First-principles data

In2Te3 (Imm2), +2% uniaxial strain along [001] / PBE / lattice parameter a: 4.449 Å / lattice parameter b: 13.35 Å / unit-cell edge length c: 6.514 Å / density: 5.257 g/cm^3 / average nearest-neighbour interatomic distance: 2.809 Å / shortest Te nearest-neighbour distance: 2.767 Å [experiment: unstrained In2Te3 (F-43m): density = 5.8 g/cm³]
BeHg3S3Te (Pmm2) / MACE-MPA-0 (machine-learned potential) / lowest zone-centre optic mode frequency (negative when imaginary): -330.6 cm⁻¹
sigma-AlTa<sub>2</sub> (P4<sub>2</sub>/mnm, #136) / PBEsol / calculated band-gap energy: 0.0 eV [experiment: band gap = 0 eV (metallic, no gap)]
monoclinic SiSeI<sub>2</sub> (C2/m, #12), in the unit cell of SiSeBr<sub>2</sub> / LDA / DOS within ~0.2 eV of E<sub>F</sub>: 0.244 states/eV per atom
PbBi2Te4 (I-4m2) / PBE / atomic volume: 37 A^3/atom
Si, 1.5 GPa / r2SCAN+rVV10 / Poisson's ratio ν<sub>H</sub> in the Hill approximation: 0.232 / polycrystalline longitudinal sound velocity: 9.137 km/s / speed of sound (shear waves, polycrystal): 5.396 km/s / Θ<sub>D</sub> (elastic): 658.5 K [experiment: Si (Fd-3m) at ambient pressure: transverse speed of sound = 5.5 km/s, Debye temperature = 645 K (compiled low-temperature limit); Si (cubic, Fd-3m) at ambient pressure: longitudinal speed of sound = 8.98 km/s (0 K); Si (diamond, Fd-3m) at ambient pressure: Poisson's ratio = 0.27 (single crystal, 300 K)]
Hf2NbSiO8 (Cmm2), on the lattice of Hf2TiSiO8 / PBE (remark: doubtful) / DOS within ~0.4 eV of E<sub>F</sub>: 0.248 states/eV per atom
rhombohedral SnGeSSe (R3m, #160) / PET-OMAD-S (machine-learned potential) / lowest zone-centre optic mode frequency (negative when imaginary): 67.81 cm⁻¹
rhombohedral GaNaO<sub>2</sub> (R-3m, #166) / PBEsol / atomic volume: 10 A^3/atom [experiment: GaNaO2 (Pna21): volume = 13.12 Å³/atom (diffraction)]
rhombohedral NiFe<sub>5</sub>O<sub>8</sub> (R-3m, #166), -0.5% equibiaxial strain in (0001) / PBE (remark: not the ground state) / spin polarization ratio near the Fermi energy: -16.94 % / mean in-plane stress σ<sub>∥</sub> (positive = tensile): 10.98 GPa
hexagonal NiAs (P6<sub>3</sub>/mmc, #194), initialized in the wurtzite phase / PBEsol / ΔE<sub>f</sub>: 0.0 eV atom⁻¹ [experiment: formation enthalpy = -72 kJ/mol (hexagonal, 298 K)]
Cu / r2SCAN / stiffness matrix element C44: 91.27 GPa / Poisson's ratio ν<sub>H</sub> in the Hill approximation: 0.341 / polycrystalline longitudinal sound velocity: 5.077 km/s / speed of sound (shear waves, polycrystal): 2.492 km/s / Θ<sub>D</sub> (elastic): 369.3 K [experiment: C44 = 75.3 GPa (fcc), Poisson's ratio = 0.34 (isotropic), longitudinal speed of sound = 5.01 km/s (298 K), transverse speed of sound = 2.33 km/s (293 K, ultrasonic), Debye temperature = 315 K (fcc, mean value)]
ZnSnSSe, sheet, uniaxial strain of -2% in the sheet plane, transverse to the shortest primitive vector / PBEsol (remark: doubtful) / valence band maximum below the vacuum level: 4.9 eV
rhombohedral Zn<sub>3</sub>Mg<sub>4</sub>O<sub>7</sub> (R-3m, #166) / MACE-MPA-0 (machine-learned potential) / lowest zone-centre optic mode frequency (negative when imaginary): 66.52 cm⁻¹
orthorhombic In<sub>2</sub>W<sub>2</sub>BC (Amm2, #38) / PBEsol / atomic volume: 15 A^3/atom
trigonal NbZrN<sub>2</sub> (P3m1, #156) / WC / DOS within ~0.4 eV of E<sub>F</sub>: 0.400 states/eV per atom
monoclinic NbLuO<sub>4</sub> (P2<sub>1</sub>, #4) / PBEsol (remark: doubtful) / hole effective mass (harmonic mean over directions): 2.123 m₀
orthorhombic MoW<sub>2</sub>Si<sub>6</sub> (C222, #21), +2.4% equibiaxial strain in (100) / MACE-MPA-0 (machine-learned potential) / atomic volume: 14 A^3/atom
PdPtNi2 (Cmmm), on the lattice of FePtNi2 / LDA (VWN) / DOS within ~0.2 eV of E<sub>F</sub>: 1.725 states/eV per atom / mean Fermi speed: 2.507 10⁵ m/s / spin polarization ratio near the Fermi energy: -39.57 % / maximum site-projected spin moment: 0.528 Bohr magnetons
cubic SnTi<sub>3</sub> (Pm-3m, #221), +1.5% strain along the [001] axis, no transverse cell relaxation / SCAN / DOS within ~0.2 eV of E<sub>F</sub>: 1.222 states/eV per atom / mean Fermi speed: 1.896 10⁵ m/s
In3AlN4 (P3m1) / HSE06 / calculated lowest direct band-gap energy E<sub>dir</sub>: 1.163 eV
orthorhombic Ni<sub>5</sub>Pt<sub>4</sub>Fe<sub>2</sub>Mn (Pmmm, #47) / PET-OMat-S (machine-learned potential) / polycrystalline shear modulus in the Voigt-Reuss-Hill approximation: 87.89 GPa / Young's modulus (Voigt–Reuss–Hill average): 226.2 GPa / Poisson's ratio ν<sub>H</sub> in the Hill approximation: 0.287 / polycrystalline longitudinal sound velocity: 4.706 km/s / speed of sound (shear waves, polycrystal): 2.573 km/s / Θ<sub>D</sub> (elastic): 364.0 K
InGaPAs (Pm), +1.5% biaxial strain in the (100) plane / PBEsol / elastic strain energy: 4.609 meV per atom / mean in-plane stress σ<sub>∥</sub> (positive = tensile): 2.066 GPa
rhombohedral GaBNSb (R3m, #160) / optB88-vdW / DOS within ~0.2 eV of E<sub>F</sub>: 0.220 states/eV per atom
tetragonal TiSnPbSrO<sub>6</sub> (I-4, #82), +1.5% equibiaxial strain in (100) / r2SCAN / calculated lowest direct band-gap energy E<sub>dir</sub>: 3.284 eV
SnSi4Ge5 (Imm2), -2% biaxial strain in the (001) plane / PET-OMAD-S (machine-learned potential) / elastic strain energy: 6.270 meV per atom / mean in-plane stress σ<sub>∥</sub> (positive = tensile): -2.311 GPa
orthorhombic Ni<sub>3</sub>Fe<sub>5</sub> (Cmmm, #65) / SevenNet-0 (machine-learned potential) / ΔE<sub>f</sub>: 0.0 eV atom⁻¹
orthorhombic NiTiSi, uniaxial strain ε = +1.5% along [010] / PBE / distance from silicon to the furthest atom in its first coordination sphere: 2.652 Å / mean transverse strain ε<sub>trans</sub>: -0.459 %
tetragonal Ir<sub>2</sub>BaB<sub>2</sub> (I4/mmm, #139) / LDA (VWN) / DOS within ~0.2 eV of E<sub>F</sub>: 0.257 states/eV per atom
tetragonal AlGa<sub>2</sub>P<sub>3</sub> (I-4m2, #119), in the unit cell of Ga<sub>2</sub>AlAs<sub>3</sub> / PBEsol / polycrystalline shear modulus in the Voigt-Reuss-Hill approximation: 45.04 GPa / Young's modulus (Voigt–Reuss–Hill average): 103.0 GPa / stiffness matrix element C11: 113.8 GPa / stiffness matrix element C12: 5.50 GPa / stiffness matrix element C13: 25.34 GPa
trigonal Sr<sub>2</sub>SbCl (P3m1, #156), in the unit cell of Ca<sub>2</sub>SbCl / PBEsol / average nearest-neighbour interatomic distance: 2.870 Å / d<sub>avg</sub> (Sr site to first-shell neighbours): 3.021 Å
rhombohedral Al<sub>4</sub>YN<sub>5</sub> (R-3m, #166), +2% equibiaxial strain in (10-10) / PBE / unit-cell edge length c: 37.63 Å / density: 4.456 g/cm^3 / average nearest-neighbour interatomic distance: 2.086 Å / shortest Y nearest-neighbour distance: 2.321 Å / distance from yttrium to the furthest atom in its first coordination sphere: 2.338 Å / out-of-plane strain normal to (10-10): -1.060 %